Computed values

## 4-layer stack of InSe in AbbA BccB AbbA BccB stacking, bottom-up stacking notation, uppercase anions
LDA results
remark: not checked against measurements
theoretical bandgap: 0.7 eV

## HfO$_2$:La,Ge (P21/c monoclinic), La on 12.5% and Ge on 6.25% of cation sites, compensating vacancies on 3.12% of O sites, zero external stress, random alloy modelled by one Hf$_{26}$La$_4$Ge$_2$O$_{62}$ SQS
LDA results
remark: not checked against measurements; the monoclinic phase is strongly distorted
theoretical bandgap (counting any defect levels): 3.4 eV

## t-phase HfO$_2$ (P42/nmc) with 6.25% Al (cation-site basis) and 1.56% compensating O vacancies (O-site basis), -3% biaxial strain relative to the polar phase's (111) plane, lowest-energy orientation for this phase, one Hf$_{30}$Al$_2$O$_{63}$ SQS cell
HSE06 on r²SCAN+rVV10 geometries results
remark: not checked against measurements; the tetragonal cell is distorted, and is tetragonal only on average
theoretical bandgap (counting any defect levels): 5.9 eV

## antipolar orthorhombic (Pbca) Hf0.5Zr0.5O2 with Y on 6.25% of the cation sites and F on 3.12% of the anion sites, stress-free, one quasi-random Hf15Zr15Y2O62F2 cell
r²SCAN+rVV10 results
remark: not checked against measurements
theoretical bandgap (counting any defect levels): 4.5 eV

## (In, La)-codoped w-AlN with In on 4.17% and La on 4.17% of cation sites, zero external stress, random alloy modelled by one Al$_{44}$In$_2$La$_2$N$_{48}$ SQS
HSE06 results
remark: this method missed its lab check
theoretical bandgap (counting any defect levels): 4.4 eV

## layered hexagonal (held flat) AlN with La on 16.7% of the cation sites, clamped to the wurtzite phase's (0001) plane at +3% biaxial strain, one quasi-random Al40La8N48 cell
HSE06 on r²SCAN+rVV10 geometries results
remark: this method missed its lab check
theoretical bandgap (counting any defect levels): 3.2 eV

## t-phase Hf$_{0.5}$Zr$_{0.5}$O$_2$ (P42/nmc) with 6.25% Gd (cation-site basis) and 1.56% compensating O vacancies (O-site basis), +2% biaxial strain relative to the polar phase's (111) plane, lowest-energy orientation for this phase, one Hf$_{15}$Zr$_{15}$Gd$_2$O$_{63}$ SQS cell
r2SCAN results
remark: not checked against measurements; the tetragonal cell is distorted, and is tetragonal only on average; 4f levels left out
theoretical bandgap (counting any defect levels): 4.4 eV

## t-phase ZrO$_2$ (P42/nmc) with 18.8% Sm (cation-site basis) and 4.69% compensating O vacancies (O-site basis), zero external stress, random alloy modelled by one Zr$_{26}$Sm$_6$O$_{61}$ SQS
HSE06 on r²SCAN+rVV10 geometries results
remark: not checked against measurements; the tetragonal cell is distorted, and is tetragonal only on average; nearer to cubic than to tetragonal; 4f levels left out
theoretical bandgap (counting any defect levels): 5.4 eV

## rutile TiO$_2$ supercell (8 formula units) containing 1 oxygen vacancy and 2 Y substituting for Ti, (101) film strained to lattice-match RuO$_2$, minimum-energy configuration among those sampled, P1 space group
PBEsol results
remark: not checked against measurements; the rutile cell is partly reconstructed
theoretical bandgap: 2.6 eV

## monoclinic (P21/c) Hf0.5Zr0.5O2 with Se on 3.12% of the anion sites, stress-free, one quasi-random Hf16Zr16O62Se2 cell
HSE06 results
remark: not checked against measurements
theoretical bandgap (counting any defect levels): 3.3 eV

## wurtzite GaN with Sc on 50% of the cation sites, with the dopants confined to every second basal plane, stress-free, Ga24Sc24N48 cell, uniform polarization reversal through the layered hexagonal structure
HSE06 on r²SCAN+rVV10 geometries results
theoretical bandgap (at the transition state): 1.6 eV

## tetragonal (P42/nmc) ZrO2 with Mg on 3.12% of the cation sites and compensating vacancies on 1.56% of the O sites, stress-free, one quasi-random Zr31MgO63 cell
HSE06 results
remark: not checked against measurements
theoretical bandgap (counting any defect levels): 5.7 eV

## t-phase HfO$_2$ (P42/nmc) with 12.5% Yb (cation-site basis) and 3.12% compensating O vacancies (O-site basis), zero external stress, random alloy modelled by one Hf$_{28}$Yb$_4$O$_{62}$ SQS
HSE06 results
remark: not checked against measurements; the tetragonal cell is distorted, and is tetragonal only on average; nearer to cubic than to tetragonal; 4f levels left out
theoretical bandgap (counting any defect levels): 6.0 eV

## tetragonal (P42/nmc) Hf0.5Zr0.5O2 with Gd on 18.8% of the cation sites and compensating vacancies on 4.69% of the O sites, stress-free, one quasi-random Hf13Zr13Gd6O61 cell
HSE06 on r²SCAN+rVV10 geometries results
remark: not checked against measurements; the tetragonal cell is distorted, and is tetragonal only on average; nearer to cubic than to tetragonal; 4f levels left out
theoretical bandgap (counting any defect levels): 5.6 eV

## polar orthorhombic (space group No. 29) ZrO$_2$ with Ca on 3.12% of cation sites, compensating V_O on 1.56% and uncompensated V_O on 3.12% of O sites, zero external stress, random alloy modelled by one Zr$_{31}$CaO$_{61}$ SQS
HSE06 results
remark: not checked against measurements
theoretical bandgap (counting any defect levels): 2.1 eV

## antipolar Pbca polymorph of Hf$_{0.5}$Zr$_{0.5}$O$_2$ co-substituted with lanthanum (12.5% of metal sites) and cerium (6.25% of metal sites) and compensated by oxygen vacancies (3.12% of oxygen sites), zero external stress, random alloy modelled by one Hf$_{13}$Zr$_{13}$La$_4$Ce$_2$O$_{62}$ SQS
HSE06 on r²SCAN+rVV10 geometries results
remark: not checked against measurements; the antipolar phase is strongly distorted
theoretical bandgap (counting any defect levels): 3.5 eV

## wurtzite AlN with Mg on 25% of the cation sites and Ta on 12.5% of the cation sites, stress-free, one quasi-random Al30Mg12Ta6N48 cell
LDA results
remark: the same calculation in HSE06 missed its lab check
theoretical bandgap (counting any defect levels): 1.6 eV

## anatase TiO2 with 2 Ce for Ti in 8 formula units, one quasi-random cell, stress-free, space group P-1
HSE06 on r²SCAN+rVV10 geometries results
remark: not checked against measurements; the anatase cell is partly reconstructed
theoretical bandgap: 3.3 eV

## monoclinic ZrO$_2$, space group P21/c, with Ca on 6.25% and W on 6.25% of cation sites, zero external stress, random alloy modelled by one Zr$_{28}$Ca$_2$W$_2$O$_{64}$ SQS
r²SCAN+rVV10 results
remark: not checked against measurements
theoretical bandgap (counting any defect levels): 3.0 eV

## monoclinic (P21/c) Hf0.5Zr0.5O2 with Y on 6.25% of the cation sites and compensating vacancies on 1.56% of the O sites, stress-free, one quasi-random Hf15Zr15Y2O63 cell
HSE06 results
remark: not checked against measurements
theoretical bandgap (counting any defect levels): 5.3 eV

## Si:HfO$_2$ in the antipolar Pbca phase, 6.25 cation% Si, zero external stress, random alloy modelled by one Hf$_{30}$Si$_2$O$_{64}$ SQS
HSE06 on r²SCAN+rVV10 geometries results
remark: not checked against measurements
theoretical bandgap (counting any defect levels): 5.5 eV

## polar orthorhombic ZrO$_2$ (space group 29) with cation-site Zn at 3.12% and compensating O vacancies on 1.56% of the O sublattice, zero external stress, random alloy modelled by one Zr$_{31}$ZnO$_{63}$ SQS
HSE06 on r²SCAN+rVV10 geometries results
remark: not checked against measurements
theoretical bandgap (counting any defect levels): 5.0 eV

## polar Pca2₁ phase of HfO$_2$ with 25 cat.% Zr, no applied stress, one quasirandom Hf$_{24}$Zr$_8$O$_{64}$ supercell, single-domain homogeneous reversal, Pbcm-mediated, O crossing from one side of the cation planes to the other
HSE06 on r²SCAN+rVV10 geometries results
theoretical bandgap (at the transition state): 5.8 eV

## wurtzite AlN (P63mc)
optB88-vdW//rev-vdW-DF2 results
remark: on a k-mesh that can miss the band edges
theoretical bandgap: 4.3 eV
experimental value: band gap 6.19 eV (7 K)